Simulation summary

At the PET-MAD-S 1.6 (machine-learned potential) level, L12 Pt3Ga in Pm-3m shows an incompressibility of 214 GPa.
At the PBEsol level, an ultrathin sheet of TaSeS shows an electronic density of states near the Fermi level (within about 0.2 eV) of 0.788 states/eV per atom.
According to PBE, aluminium tantalate (AlTaO$_{4}$) in P$\bar{4}$m2, #115 (remark: doubtful) has a conduction-band effective mass of 0.83 mₑ.
At the PBE level, Li$_{4}$H$_{3}$O$_{3}$Br in P2$_{1}$/m, #11 shows a formation energy from the elements of -1.61 eV/atom.
At the GLLB-SC level, Y$_{3}$NbO$_{7}$ in Cmmm, #65 (remark: doubtful) shows a conduction-band effective mass of 1.07 mₑ.
According to PBE, wurtzite ZnSe in P63mc (+2% biaxial strain in the (0001) plane) (remark: without LO-TO splitting) has a highest-frequency Γ mode without LO–TO splitting of 201 1/cm. As measured, unstrained ZnSe (zinc blende, F-43m) has a highest zone-centre phonon of 205 cm⁻¹ (powder, 300 K, Raman scattering).
According to PBE, FePt2 in I4/mmm has a total magnetic moment per atom of 1.20 μ_B/atom.
At the r2SCAN level, HgZnSe$_{2}$ in P3m1, #156 (under biaxial strain of -0.8% in the (10$\bar{1}$0) plane) shows a unit-cell parameter c of 6.875 Å, a volumetric mass density of 6.811 g cm⁻³, an avg. NN distance r$_{NN}$ of 2.505 Å, a shortest Se–X distance (X in the first shell) of 2.442 Å, a distance from Se to its farthest first-shell neighbor of 2.642 Å and an out-of-plane strain normal to (10$\bar{1}$0) of 0.880 %.
According to PBEsol, KNbO3 in Pm-3m (+0.75% biaxial strain in the (001) plane) has a strain energy E$_{s}$ of 1.821 meV per atom and a direction-averaged in-plane stress σ$_{ip}$ (positive for tension) of 3.360 GPa.
According to MACE-MPA-0 (machine-learned potential), full-Heusler Co$_{2}$CrGa has a volume per atom of 11.7 Å³/atom. When it is measured, the volume is 12.23 Å³/atom (diffraction).
At the MACE-MPA-0 (machine-learned potential) level, InGaAl2AsSb3 in Pm (+2% uniaxial strain along [010]) shows a volume per atom of 29.9 Å³/atom.
According to PBEsol, Mg$_{4}$CuO$_{5}$ in I4/mmm, #139 (under biaxial strain of -1% in the (001) plane) has an electronic density of states near the Fermi level (within about 0.2 eV) of 0.299 states/eV per atom, a strain energy E$_{s}$ of 1.809 meV per atom and a direction-averaged in-plane stress σ$_{ip}$ (positive for tension) of -3.245 GPa.
According to PBE+U, CdNiO$_{2}$ in R$\bar{3}$m, #166 has a total magnetic moment per atom of 0.00 μ_B/atom.
According to PBE, In3N2P in P3m1 has an electronic density of states near the Fermi level (within about 0.4 eV) of 0.075 states/eV per atom.
According to PBE0@PBE, niobia (Nb$_{2}$O$_{5}$) in Pmmn, #59 has a calculated minimum direct band gap of 5.605 eV. As measured, Nb2O5 (orthorhombic, Pbam) has a band gap of 3.5 eV.
At the RPBE level, SnHf$_{2}$N$_{4}$ in Imma, #74 (remark: doubtful: it includes the strain energy of another functional's geometry) shows a formation energy from the elements of -0.78 eV/atom.